formula	symmetry	case	functional	V/N [Å3/atom]	lab value
rhombohedral BaBiO3	-	under uniaxial strain of -2% in the [0001] direction	CHGNet 0.3.0 (machine-learned potential)	17.1	unstrained BaBiO3 (R-3): volume = 16.52 Å³/atom (diffraction)
tetragonal ordered Ta0.5Nb0.5W3	P4/mmm	-	r2SCAN	16.4	-